PbSb2Te4, two-dimensional structure by PBEsol => CBM depth below vacuum 4.33 eV
ferroelectric LiTaO3 in R3c, (11-20) surface, 7.7 Å film by PBE => CBM depth below vacuum 3.94 eV
orthorhombic CsPbBr3 in Pnma, (010) surface, 6.8 Å film by PBEsol => CBM depth below vacuum 2.43 eV
β-Ga2O3(100) surface, film 6.1 angstroms in thickness by HSE06@PBE => CBM depth below vacuum 4.72 eV; vs experimental value: electron affinity 4 eV (single crystal, (100) face, photoemission spectroscopy)